Formula & Symmetry & Theory & Volume [Å3/atom] & experimental value \\
\hline
monoclinic CsZnI3 (cesium zinc iodide) & C2/m, no. 12 & LDA & 39 & - \\
monoclinic VBaAs2O8 & C2/m, no. 12 & r²SCAN & 14 & VBaAs2O8 (P21/c): volume = 13.99 Å³/atom (diffraction) \\
V5Cu & Cmmm & vdW-DF-cx & 13 & - \\
tetragonal La4In2O (lanthanum indium oxide) & I4/mmm, no. 139 & SevenNet-0 (machine-learned potential) & 30 & - \\
monoclinic NaCsGeF6 & C2, no. 5 & PET-MAD-S 1.6+D3(BJ) (machine-learned potential) & 19 & - \\
orthorhombic Ta-Ti-Nb compound Ta4TiNb4 & Fmmm, no. 69 & r²SCAN & 18 & - \\
orthorhombic RbAlS2 (rubidium aluminum sulfide) & Ama2, no. 40 & r²SCAN & 32 & - \\
Sc2PtSn & P4/mmm & PET-OMAD-S (machine-learned potential) & 20 & - \\
hafnium indium carbide MAX phase & - & PBEsol & 17 & - \\
rhombohedral Al4Ti3O12 (aluminum titanium oxide) & R-3, no. 148 & r²SCAN & 9 & - \\
orthorhombic IrPTe & Pmn21, no. 31 & r²SCAN & 19 & - \\
tetragonal Y2Ni4AlGe3 (yttrium nickel aluminum germanide) & P-4m2, no. 115 & PET-OMat-S (machine-learned potential) & 16 & - \\
orthorhombic SnSr4SiO8 & F222, no. 22 & r²SCAN & 17 & - \\
BeHg4Te5 & I-4 & SevenNet-l3i5 (machine-learned potential) & 34 & - \\
tetragonal Ta-W compound TaW7 & P-4m2, no. 115 & PBEsol & 16 & - \\
tetragonal Sr-Zn-Al-Sn compound Sr2Zn4AlSn3 & P-4m2, no. 115 & r²SCAN & 23 & - \\